Calculated properties

compound  symmetry  system  functional  remark  result  measured
SnSb3Te6  -  Se substituting for Te (site 3 of 6) in a sheet, 1 in 12  vdW-DF-cx  -  workfunction 4.8 eV  -
TaNb₃Mo₄  No. 10  -  PET-OMat-S (machine-learned potential)  -  V/N 17 A^3/atom  -
BeAg₂SiTe₄  No. 82  In atom occupying a Si lattice site (InSi), substituted fraction x = 1/4  DFT-r2SCAN  -  lattice parameter a 6.254 angstrom; unit cell dimension c 11.69 angstrom; ⟨d⟩ from the doped site to its 4 NNs 2.779 angstrom; change in average atomic volume 1.745 %  -
In₃Ga₂Al₂As₇  No. 119  neutral As vacancy defect (VAs) (next to 2 Al and 2 In), 28-atom cell, chemical potentials of the pure elements  DFT-r2SCAN  -  defect formation enthalpy ΔH_f 3.4 eV  -
Pb₈S₅SeTe₂  No. 10  -  DFT-r2SCAN  -  theoretical width of the largest electronic gap close to E_F 0.489 eV; theoretical ε(lowest unoccupied) − ε(highest occupied) 0.489 eV  -
VIr₂Te₆  No. 12  -  SevenNet-0 (machine-learned potential)  -  bulk elastic modulus 52 GPa  -
BaYPt₂P₂(112̄0) surface  No. 164  film 4.1 angstroms in thickness  r²SCAN+D3(BJ)-ATM+SOC  -  γ_surf 1.2 J/m2  -
ferrous niobate  No. 12  -  DFT-PBEsol  -  formation energy from the elements -2.3 eV/atom  -
PtGaSi  P4/nmm  neutral Si-on-Ga antisite, 24-atom cell  MS0  -  DOS near E_F (about ±0.4 eV) 0.277 states/eV per atom  -
Y₄O  No. 221  Hf atom occupying an Y lattice site (HfY) (12-fold site), substituted fraction x = 1/32  DFT-r2SCAN  -  ΔE_sub 0.1 eV  -
Ba₂WO₅  No. 62  Ce atom occupying a Ba lattice site (CeBa) (site 1 of 2), substituted fraction x = 1/8  DFT-PBEsol  -  theoretical width of the largest electronic gap close to E_F 2.827 eV; theoretical ε(lowest unoccupied) − ε(highest occupied) 0.000 eV  undoped Ba2WO5 (Pnma): band gap 3.9 eV (powder, UV-vis diffuse reflectance)
Cs₃CdBr₅  No. 140  Al atom occupying a Cd lattice site (AlCd), substituted fraction x = 1/4  DFT-PBEsol  -  theoretical width of the largest electronic gap close to E_F 3.010 eV; theoretical ε(lowest unoccupied) − ε(highest occupied) 0.000 eV  -
Ag₄Cu  No. 12  -  EAM (force field)  -  V/N 16 A^3/atom  -
ZrTeS₄  No. 12  atomically thin sheet, 2L  r²SCAN+D3(BJ)  doubtful  electron band mass 0.43 mₑ  -
AuO  I41/a  -  DFT (LDA)  -  theoretical width of the largest electronic gap close to E_F 0.347 eV; theoretical ε(lowest unoccupied) − ε(highest occupied) 0.347 eV  -
TaNi₂P₂  No. 164  -  PET-OMat-S (machine-learned potential)  -  polycrystalline shear modulus in the Voigt-Reuss-Hill approximation 60.67 GPa; Young's modulus E in the Hill approximation 164.0 GPa; C11 277.4 GPa; C12 136.7 GPa; C13 136.1 GPa; C33 286.8 GPa  -
Al3Ga3S6Te2Se  Cm  -  DFT-r2SCAN  -  V/N 24 A^3/atom  -
Cd₅HgSe₆  No. 146  Bi atom occupying a Se lattice site (BiSe) (site 3 of 4), substituted fraction x = 1/12  DFT-HSE06  doubtful: a hybrid seldom loses a moment, so this one has probably kept a false state from its start  theoretical width of the largest electronic gap close to E_F 0.357 eV; theoretical ε(lowest unoccupied) − ε(highest occupied) 0.000 eV; net spin magnetic moment per cell 0.000 μB; highest spin moment of any atom 0.000 μB  -
Ti₂Ni₃  No. 63  -  OFR2  -  DOS near E_F (about ±0.4 eV) 0.760 states/eV per atom  -
Ga₂Al₄As₃Sb₃  No. 156  neutral As vacancy defect (VAs) (next to 4 Al), 48 atoms/cell  DFT-r2SCAN  -  mean outward NN displacement Δr around the defect -0.322 angstrom; max. displacement of host atoms 1.017 angstrom  -
YBi₃Mo₄N₁₂  No. 5  -  DSH  -  median optical excitation energy 4.976 eV  -
BaCaMg₄Bi₄  No. 65  -  DFT-HSE06  -  V/N 31 A^3/atom  -
CsZn₂BO₃Cl₂  No. 155  N atom occupying an O lattice site (NO), substituted fraction x = 1/12  DFT-PBEsol  -  ΔE_sub 4.6 eV  -
NaMnCl3  R-3  (10-11) surface, 16.2 Å film  HSE12s  -  valence band maximum below the vacuum level 7.4 eV  -
La₆In₂Sb(101̄0) surface  No. 189  film 7.5 angstroms in thickness  DFT-PBEsol  -  workfunction 3.2 eV  -
Ag3SiF7  Cm  In substituting for Si, 1 in 4  DFT-PBEsol  -  net spin magnetic moment per cell 0.999 μB; highest spin moment of any atom 0.136 μB  -
BaLa₂ZnO₅  No. 140  Sr atom occupying a Ba lattice site (SrBa), substituted fraction x = 1/4  SG4  doubtful: it includes the strain energy of another functional's geometry  ΔE_sub 0.3 eV  -
In3NP2  Cmc21  (110) surface, 3.8 Å film  vdW-DF-C09  -  conduction band minimum below the vacuum level 3.4 eV  -
Na₃ScBr₆(0001) surface  No. 163  film 19.4 angstroms in thickness  DFT-PBEsol  -  theoretical direct gap E_g,dir 3.162 eV  -
SrSi2-type barium silicide  -  Na atom occupying a Si lattice site (NaSi), substituted fraction x = 1/16  DFT-HSE06  doubtful: it includes the strain energy of another functional's geometry  ΔE_sub 1.3 eV  -
Sc₂Bi₂TeSe  No. 99  -  DFT-r2SCAN  -  mass density 7.506 g cm⁻³; mean nearest-neighbour (NN) spacing 2.895 angstrom; average nearest-neighbor distance around Te (CN = 5) 3.044 angstrom; average nearest-neighbor distance around Se (CN = 5) 3.043 angstrom  -
rhombohedral perovskite lanthanum gallium oxide  -  Cd atom occupying a Ga lattice site (CdGa), substituted fraction x = 1/6  DFT-PBEsol  -  ΔE_sub 4.6 eV  -